Calculated properties

Compound; Symmetry; Functional; Formation energy [eV/atom]; experiment
Rh2TiSn; I4/mmm; revPBE; -0.7; -
AlB2-type ZrB2; -; HSE06; -1.1; formation enthalpy -322.6 kJ/mol (single crystal, 298.15 K, recommended value)
IrGe; Pnma; PET-MAD (a learned potential that was trained on r²SCAN), at its own relaxed structure and not DFT's; -0.3; formation enthalpy -66.21 kJ/mol (direct synthesis calorimetry)
zinc-blende HgSe; F-43m; OFR2; -0.2; formation enthalpy -59.5 kJ/mol (298 K)